Computed values

At the revPBE level, Sr2HfMoN4 (space group C2/m) shows a volume of 13.8 Å³ per atom.
According to DFT-PBE, ordered Al0.4Ga0.6P (space group I-4m2) has a volume of 20.9 Å³ per atom.
At the DFT-PBEsol level, ordered Zr0.5Ti0.5O2 (space group I-4m2) ((001) biaxial strain, ε = +1%) shows a volume of 12.9 Å³ per atom.
At the DFT-PBE level, LaVB2 (space group Pnma) shows a volume of 15.7 Å³ per atom.
At the DFT-PBEsol level, HfNbN2 (space group C2/m) (C2/m ordered phase) shows a volume of 11.0 Å³ per atom.
According to EAM (force field), Al3Pt2 (space group P-3m1) has a volume of 16.4 Å³ per atom.
According to DFT-r2SCAN, Ba3ZrTi2O9 (space group Cmm2) (+1.6% biaxial strain in the (100) plane) has a volume of 14.0 Å³ per atom.
At the PET-MAD-S 1.6 (machine-learned potential) level, Hg2SnSe2Te (space group P3m1) (under 1.5 GPa pressure) shows a volume of 25.6 Å³ per atom.
According to DFT-PBE, Al3NAs2 (space group P3m1) has a volume of 18.8 Å³ per atom.
At the PET-OMat-S (machine-learned potential) level, ordered W0.5Mo0.5 (space group Cmmm) ((010) biaxial strain, ε = +2%) shows a volume of 16.4 Å³ per atom.
According to DFT (LDA), PbTiCl6 (space group Pmma) has a volume of 23.8 Å³ per atom.
At the optB86b-vdW level, ordered Ni2Ge0.5Si0.5 (space group R-3m) shows a volume of 12.8 Å³ per atom.
According to DFT-PBE, ZrS (space group P4/nmm) has a volume of 18.0 Å³ per atom. As measured, it has a volume of 19.88 Å³/atom (diffraction).
At the DFT-PBEsol level, ordered Mg0.5Zn0.5O (space group P3m1) shows a volume of 11.9 Å³ per atom.
According to PET-OMAD-S (machine-learned potential), BeCd3S2Se2 (space group P3m1) ((11-20) biaxial strain, ε = +0.5%) has a volume of 23.7 Å³ per atom.
At the DFT-PBE level, HYO2 (space group Pmn21) shows a volume of 11.8 Å³ per atom.
According to GFN1-xTB (tight binding), Pb4GeSeTe4 (space group R3m) (-1.6% biaxial strain in the (0001) plane) has a volume of 28.5 Å³ per atom.
At the DFT-PBEsol level, TiW4 (space group Fmmm) shows a volume of 15.7 Å³ per atom.
At the MS2 level, ordered Al0.75In0.25As (space group P-43m) shows a volume of 24.1 Å³ per atom.
According to DFT-PBEsol, NbSi3C2Ge2 (space group P3m1) has a volume of 15.6 Å³ per atom.
At the vdW-DF level, Sn2Si (space group Imma) (uniaxial strain ε = +1% along [010]) shows a volume of 32.8 Å³ per atom.
At the DFT (LDA) level, Sn2BiTaO6 (space group Pmm2) shows a volume of 15.8 Å³ per atom.
According to DFT-r2SCAN, Zr2Fe3Ge (space group P63/mmc) (-3.6% biaxial strain in the (0001) plane) has a volume of 14.3 Å³ per atom.
At the DFT-PBE level, ordered Sn0.25Ge0.25Si0.5O2 (space group P1) (uniaxial strain ε = +1.5% along [001]) shows a volume of 18.6 Å³ per atom.